Compound & Space group & System & Theory & Remark & Result & measured \\
\hline
Ga3PBi2 & P4/mmm, #123 & - & N12 & - & volume 21.2 Å³ per atom & - \\
CuAs2O6 & P-1 & -0.8% uniaxial strain along [010] & CAM-B3LYP & - & magnetic moment 0.11 μB per atom & - \\
Ta4HfC3N & Cm, #8 & - & MVS & - & density of states within about 0.2 eV of the Fermi level 0.404 states/eV per atom & - \\
TiSnO3 & I4/m, #87 & - & PBEsol & - & hole mass (harmonic mean over directions) 0.743 m_e & - \\
Cu2InBSe4 & C2 & - & HSE06 & - & computed band gap 1.75 eV & - \\
RuNi5Cu2 & P-6m2 & at 10 GPa & PBEsol+DMFT & doubtful: differences from other cells or methods may come from unequal k-meshes, smearings or other settings & largest lasting moment of a d shell in the paramagnet 0.321 μB; largest instantaneous moment of a d shell 1.572 μB; mass enhancement of the quasiparticles 2.131 & - \\
AlIn4N4Sb & R3m, #160 & ε_biax = -1% in the (0001) plane & LDA & - & density of states within about 0.2 eV of the Fermi level 0.165 states/eV per atom & - \\
C5H5N3O & P-1, #2 & - & r2SCAN+D3(BJ) & - & volume 9.3 Å³ per atom & volume 9.62 Å³/atom (122 K, diffraction) \\
Mg2Sc2Pd3Pt9 & Fmm2 & - & BEEF-vdW & - & computed band gap 0.00 eV & - \\
Au2Lu & P6/mmm, #191 & uniaxial strain ∥ [0001]: +3.6% & PET-OMat-S (machine-learned potential) & - & volume 21.6 Å³ per atom & - \\
MgTi3N & Pm-3m & - & r2SCAN+SOC & - & density of states within about 0.2 eV of the Fermi level 0.629 states/eV per atom & - \\
VNbTaN3 & P3m1, #156 & (0001) in-plane biaxial strain of +1.5%, no out-of-plane cell relaxation & rev-vdW-DF2 & - & density of states within about 0.2 eV of the Fermi level 0.149 states/eV per atom; energy relative to the unstrained cell 10.87 meV/atom; mean in-plane stress, positive in tension 11.04 GPa & - \\